DFT results

At the r²SCAN level, monoclinic As1 Ir1 P1 (P2_1/c, monoclinic) shows a density of 10.07 g/cm³ and a cohesive energy of 5.10 eV atom⁻¹.

According to r²SCAN+rVV10, monoclinic Bi1 Li5 S4 (P2/c, monoclinic) has a density of 3.46 g/cm³, an energy above the convex hull of competing phases of 24 meV per atom and a cohesive energy of 3.53 eV atom⁻¹.

According to r²SCAN+rVV10, tetragonal Nb1 O4 V1 (I4_1/a, tetragonal) has a largest atom-resolved magnetic moment of 1.48 μB, a magnetization of 0.35 T, a magnitude of the spin polarization at the Fermi level of 100 % and an E(lowest non-FM order) − E(FM) of 5 meV per magnetic atom.

According to a study of an altermagnet's splitting in HSE06 (with r²SCAN's k-mesh correction), orthorhombic Ca2 Fe1 Mn1 O5 (Pmc2_1, orthorhombic) (remark: from a coarse k-mesh) has a mean altermagnetic spin-splitting energy calculated with the HSE06 hybrid functional of 0.012 eV.

According to GGA-PBEsol, Zr3Cd (I4/mmm) has a magnetization M of 0.00 Bohr magnetons per atom.

According to r²SCAN, monoclinic C6 Mn2 N6 Pt3 (C2/m, monoclinic) has a heat of formation of 0.05 eV atom⁻¹.

Experimentally, Cs3Bi2Cl9 (Pnma) has an optical gap of 3.28 eV (the energy of the exciton peak, at room temperature, by spectroscopic ellipsometry, on a single crystal). According to GW (G0W0@HSE06), trigonal Cs3Bi2Cl9 (P-3m1) (start: HSE06) has a calculated E_g of 5.34 eV.

At the DFT-LDA level, ThAl4C4 (I4/m) shows a magnetization M of 0.00 Bohr magnetons per atom.